Computed values

Task: estimate the WC result for NaLuPd6O8 (Pm-3).
Answer: computed bandgap 0.00 eV

Q: What does DFT-r2SCAN give for In4PO4I (C2/m) (uniaxial strain ∥ [100]: +3%, transverse dimensions constant)?
A: The computed bandgap is 0.00 eV.

As measured, unstrained CaTiO3 (perovskite, Pnma) has a band gap of 3.56 eV.
Q: What does DFT-r2SCAN give for CaTiO3 (Imma) (on the lattice of SrTiO3)?
A: The computed bandgap is 2.47 eV.

Q: What does DFT-PBEsol give for Ta3HfO8 (R-3) (at 3 GPa)?
A: The computed bandgap is 0.00 eV.

Task: estimate the WC result for ScTlF4 (P4/mmm) (uniaxial strain ∥ [001]: +3%, transverse dimensions constant).
Answer: computed bandgap 4.38 eV

Task: estimate the DFT (LDA) result for CdTiO2Cl2 (Pmm2).
Answer: computed bandgap 2.05 eV

Task: estimate the HSE06@PBE result for Pb2Sr2O3S (Fmm2) (+0.8% equibiaxial strain in (001)).
Answer: computed bandgap 1.17 eV

Q: What does DFT-r2SCAN give for CSi3 (P3m1) (+2.4% biaxial strain in (0001), no Poisson relaxation)?
A: The computed bandgap is 0.00 eV.

Q: What does HSE06@PBE give for NaMoCs2F6 (Fm-3m) (+2.4% equibiaxial strain in (111))?
A: The computed bandgap is 4.09 eV.

Task: estimate the DFT-HSE06 result for Hf2TiSiO8 (I-4m2) (+2% biaxial strain in the (001) plane).
Answer: computed bandgap 5.69 eV

Task: estimate the optB88-vdW result for AlInO3 (Imma).
Answer: computed bandgap 1.71 eV

Measurements on Hf (P63/mmc) at ambient pressure find a band gap of 0 eV (a metal, no gap).
Task: estimate the DFT-PBEsol result for hcp hafnium (P63/mmc) (at 1.5 GPa).
Answer: computed bandgap 0.00 eV

Task: estimate the DFT-PBEsol result for MnLiF3 (R-3) (-1% equibiaxial strain in (11-20)).
Answer: computed bandgap 2.68 eV

When NdO (Fm-3m) is measured, the band gap is 0 eV (NaCl type, metallic, no gap).
Task: estimate the DFT-HSE06 result for NdO (neodymium monoxide) (Fm-3m).
Answer: computed bandgap 0.00 eV

Task: estimate the DFT-PBE result for RhRu (C2) (+1% biaxial strain in (010), no Poisson relaxation).
Answer: computed bandgap 0.00 eV

In experiments on SiO2 (P42/mnm), the optical gap is 8.75 eV (single crystal, 290 K, optical absorption threshold).
Task: estimate the DFT (LDA) result for stishovite (SiO2) (P42/mnm).
Answer: computed bandgap 5.68 eV

In the lab, unstrained HfO2 (monoclinic, P21/c) shows a band gap of 5.7 eV.
Q: What does DFT-PBEsol give for rutile hafnium oxide (uniaxial strain ∥ [100]: -3%, transverse dimensions constant)?
A: The computed bandgap is 4.03 eV.

Q: What does HSE03 give for SnCdCu2O4 (C2/m) (-2% equibiaxial strain in (001))?
A: The computed bandgap is 1.41 eV.

Task: estimate the mBJ result for SnGeSi4O12 (C2) (-1% equibiaxial strain in (001)).
Answer: computed bandgap 5.73 eV

When Mg2Si (Fm-3m) is measured, the band gap is 0.78 eV (optical indirect gap).
Q: What does PBE0@PBE give for cubic magnesium silicide?
A: The computed bandgap is 1.17 eV.

Task: estimate the DFT-PBEsol result for Al2Ga2PAs3 (P-4m2) (-1% equibiaxial strain in (001)).
Answer: computed bandgap 1.05 eV

Task: estimate the r²SCAN0 result for AlScLuLaO6 (R3).
Answer: computed bandgap 6.60 eV

As measured, unstrained NaNbO3 (Pbcm) has a band gap of 3.48 eV.
Task: estimate the PW91 result for NaNbO3 (R3m) (+3.6% biaxial strain in the (11-20) plane).
Answer: computed bandgap 2.51 eV

Task: estimate the RPBE result for In3Au2Pd (R3m) (at 4 GPa).
Answer: computed bandgap 0.00 eV